Simulation summary

Formula; Space group; Case; Functional; Remark; Result; measured
CoNiSi2; Pmc21; -; GFN1-xTB (tight binding); -; mean atomic volume 13.0 Å^3/atom; -
LuCo2GeSi; I4mm; -; SCAN; doubtful: it includes the strain energy of another functional's geometry; E_form -0.68 eV atom⁻¹; -
Pb3F5Br; Cmc21; at 4.5 GPa; DFT-PBEsol; -; calculated bandgap 3.41 eV; -
GeSi2O6; C222; -; DFT-PBEsol; -; mean atomic volume 14.7 Å^3/atom; -
HgZn3S3Se; P3m1; -; DFT-PBEsol; -; E_form -0.61 eV atom⁻¹; -
B1 gallium(III) nitride; -; -; DFT-PBE; -; hole conductivity effective mass (directional harmonic mean) 0.651 m₀; GaN (hexagonal, P63mc): hole mass = 0.8 m_e (300 K)
rutile HfO2; P42/mnm; -; DFT-PBE; -; mean atomic volume 12.7 Å^3/atom; HfO2 (P21/c): volume = 11.53 Å³/atom (diffraction)
AgHP2O6; R32; -; PBE+D3(BJ); -; E_form -0.78 eV atom⁻¹; -
titanium aluminide (TiAl); P4/nmm; -; DFT (r2SCAN); -; mean atomic volume 16.3 Å^3/atom; -
WReSSe3; P3m1; -; DFT-PBEsol; -; "electronic density of states near the Fermi level (within about 0.2 eV) 0.571 states/eV per atom; degree of spin polarisation around E_F 10.65 %; maximum spin magnetic moment on a single atom 0.249 μB"; -
Li2PtZn; P4/mmm; -; DFT-PBEsol; doubtful; mean magnitude of the group velocity on the Fermi surface 4.902 10⁵ m/s; -
titanium mononitride (TiN); -; uniaxial strain ε = -0.75% along [110]; PET-OMAD-S (machine-learned potential); -; lowest ω_opt(Γ) (< 0 if imaginary) 532.8 1/cm; -
Ti2C; Fd-3m; -; DFT (r2SCAN); -; electronic density of states near the Fermi level (within about 0.4 eV) 0.503 states/eV per atom; -
WMoN2; P63/mmc; -; PET-OMat-S (machine-learned potential); -; mean atomic volume 10.2 Å^3/atom; -
Ba2H3NSe6; P-62m; -; MACE-MPA-0 (machine-learned potential); -; mean atomic volume 25.2 Å^3/atom; -
chromium dioxide (CrO2); Pnma; collinear AFM, moments changing sign from one (010) plane to the next; DFT-PBEsol; -; "maximum spin magnetic moment on a single atom 1.456 μB; total energy with respect to the ferromagnetically initialized calculation 211.0 meV per Cr atom"; -